Simulation summary

According to PET-OMAD-S (machine-learned potential), GaSc4N5 (gallium scandium nitride) (R-3m, #166) (remark: without LO-TO splitting) has a maximum zone-center phonon frequency (no LO-TO splitting) of 661 cm^-1. Measurements on Ag2O (Pn-3m) find a highest zone-centre phonon of 540 cm⁻¹ (powder, 300 K, far-infrared absorption). At the DFT (PBE) level, cubic disilver oxide (remark: without LO-TO splitting) shows a maximum zone-center phonon frequency (no LO-TO splitting) of 514 cm^-1. According to MACE-MPA-0 (machine-learned potential), Ba2LaPaO6 (Fm-3m) (remark: without LO-TO splitting) has a maximum zone-center phonon frequency (no LO-TO splitting) of 736 cm^-1. When Sn (diamond cubic (alpha-Sn), Fd-3m) is measured, the highest zone-centre phonon is 198 cm⁻¹ (film, 300 K, Raman spectroscopy). According to SevenNet-l3i5 (machine-learned potential), alpha-Sn (Fd-3m) (remark: without LO-TO splitting) has a maximum zone-center phonon frequency (no LO-TO splitting) of 153 cm^-1. According to DFT-LDA, In2TeSe (P-6m2) (remark: without LO-TO splitting) has a maximum zone-center phonon frequency (no LO-TO splitting) of 218 cm^-1. Measurements on unstrained MoTe2 (P63/mmc) find a highest zone-centre phonon of 290 cm⁻¹ (micro-Raman). At the rev-vdW-DF2 level, 2H-molybdenum(IV) telluride (P6_3/mmc, #194) (+4.5% biaxial strain in (0001), no Poisson relaxation) (remark: without LO-TO splitting) shows a maximum zone-center phonon frequency (no LO-TO splitting) of 273 cm^-1. In experiments on unstrained SiO2 (P3221), the highest zone-centre phonon is 1157 cm⁻¹ (1.5 K, infrared reflectivity fit). According to Vashishta (force field), alpha-quartz silicon(IV) oxide (-1% (0001) biaxial strain) (remark: without LO-TO splitting) has a maximum zone-center phonon frequency (no LO-TO splitting) of 588 cm^-1. At the r2SCAN meta-GGA level, TiTaRu2 (Fm-3m) (remark: without LO-TO splitting) shows a maximum zone-center phonon frequency (no LO-TO splitting) of 223 cm^-1. According to SevenNet-l3i5 (machine-learned potential), OsRu3B8 (Amm2) (remark: without LO-TO splitting) has a maximum zone-center phonon frequency (no LO-TO splitting) of 781 cm^-1. As measured, Si0.5Ge0.5 (diamond-type random alloy, Fd-3m) has a highest zone-centre phonon of 490 cm⁻¹ (film, 300 K, Raman scattering). At the r2SCAN meta-GGA level, SiGe (P-6m2, #187) (-1% (10-10) biaxial strain) (remark: without LO-TO splitting) shows a maximum zone-center phonon frequency (no LO-TO splitting) of 483 cm^-1. At the vdW-DF level, NaAuTe (P63/mmc) (+0.5% uniaxial strain along [0001]) (remark: without LO-TO splitting) shows a maximum zone-center phonon frequency (no LO-TO splitting) of 165 cm^-1. As measured, unstrained Ge (4-layer polytype, P63/mmc) has a highest zone-centre phonon of 299 cm⁻¹ (powder, Raman). At the DFT-LDA level, hexagonal-diamond germanium (uniaxial [11-20] strain of -1%) (remark: without LO-TO splitting) shows a maximum zone-center phonon frequency (no LO-TO splitting) of 298 cm^-1. At the SevenNet-0 (machine-learned potential) level, VNbO4 (vanadium niobium oxide) (Pbcn, #60) (remark: without LO-TO splitting) shows a maximum zone-center phonon frequency (no LO-TO splitting) of 737 cm^-1. According to DFT (PBEsol), HfSiC2 (P63mc) (remark: without LO-TO splitting) has a maximum zone-center phonon frequency (no LO-TO splitting) of 839 cm^-1. According to MACE-MPA-0 (machine-learned potential), MnCoNi6 intermetallic (P4/mmm, #123) (remark: without LO-TO splitting) has a maximum zone-center phonon frequency (no LO-TO splitting) of 256 cm^-1. At the DFT (PBE) level, a 2D sheet of WSSe (strained -2% along both in-plane axes) (remark: without LO-TO splitting) shows a maximum zone-center phonon frequency (no LO-TO splitting) of 411 cm^-1. According to MACE-MPA-0 (machine-learned potential), CoCu2 intermetallic (P-3m1, #164) (remark: without LO-TO splitting) has a maximum zone-center phonon frequency (no LO-TO splitting) of 214 cm^-1. At the SevenNet-l3i5 (machine-learned potential) level, SnGeO4 (Cmmm, #65) (P = 7.5 GPa) (remark: without LO-TO splitting) shows a maximum zone-center phonon frequency (no LO-TO splitting) of 795 cm^-1. At the DFT (PBE) level, InBN2 (P-4m2, #115) (remark: without LO-TO splitting) shows a maximum zone-center phonon frequency (no LO-TO splitting) of 863 cm^-1. At the DFT (PBEsol) level, InGaPAs (P3m1, #156) (+0.5% (11-20) biaxial strain) (remark: without LO-TO splitting) shows a maximum zone-center phonon frequency (no LO-TO splitting) of 334 cm^-1. At the SevenNet-0 (machine-learned potential) level, YCd3 intermetallic (Fm-3m, #225) (remark: without LO-TO splitting) shows a maximum zone-center phonon frequency (no LO-TO splitting) of 127 cm^-1. According to SevenNet-0 (machine-learned potential), HgLaTe2 (mercury lanthanum telluride) (R-3m, #166) (remark: without LO-TO splitting) has a maximum zone-center phonon frequency (no LO-TO splitting) of 113 cm^-1. As measured, HfO2 (P21/c) has a highest zone-centre phonon of 773 cm⁻¹ (Raman scattering). According to DFT (PBEsol), tetragonal hafnium(IV) oxide (remark: without LO-TO splitting) has a maximum zone-center phonon frequency (no LO-TO splitting) of 669 cm^-1. According to DFT (PBEsol), GeSiO4 (Cmmm, #65) (uniaxial [001] strain of +2.4%) (remark: without LO-TO splitting) has a maximum zone-center phonon frequency (no LO-TO splitting) of 869 cm^-1.